Simulation summary

When Li3LaAs2 (space group P-3m1, no. 164) is calculated with r2SCAN meta-GGA, the calculated smallest valence-to-conduction band gap at the same k-point is 1.214 eV.
We ran HISS on Ruddlesden-Popper distrontium titanate(1 0 0) surface (space group I4/mmm, no. 139) (3.9 Å thick film) and found that its calculated smallest valence-to-conduction band gap at the same k-point is 4.771 eV.
When IrSbTe(0 0 1) surface (space group P213, no. 198) (9.6 Å thick film) is calculated with TASK, the calculated smallest valence-to-conduction band gap at the same k-point is 0.665 eV.
When Li2SrSe2(11-20) surface (space group P-3m1, no. 164) (6.4 Å thick film) is calculated with HSE06 hybrid DFT, the calculated smallest valence-to-conduction band gap at the same k-point is 3.288 eV.
We ran r2SCAN meta-GGA on ordered Ge0.4Si0.6(1 1 0) surface (space group C2/c, no. 15) (film thickness: 4.7 Å, termination: H) and found that its calculated smallest valence-to-conduction band gap at the same k-point is 3.269 eV.
We ran DFT (PBEsol) on ordered HgS0.5Se0.5(1 1 0) surface (space group I-42d, no. 122) (12.7 Å thick film) and found that its calculated smallest valence-to-conduction band gap at the same k-point is 0.313 eV.
When ordered Sn0.4Ge0.6Se0.8Te0.2(0 1 0) surface (space group Cm, no. 8) (8.2 Å thick film) is calculated with HSE06 hybrid DFT, the calculated smallest valence-to-conduction band gap at the same k-point is 1.323 eV.
We ran HSE06 hybrid DFT on BaMgBiF(1 0 0) surface (space group P4/nmm, no. 129) (13.9 Å thick film) and found that its calculated smallest valence-to-conduction band gap at the same k-point is 1.334 eV. As measured, bulk BaMgBiF (LaOAgS-type (1111) tetragonal, P4/nmm) has a band gap of 0.9 eV (powder, diffuse reflectance).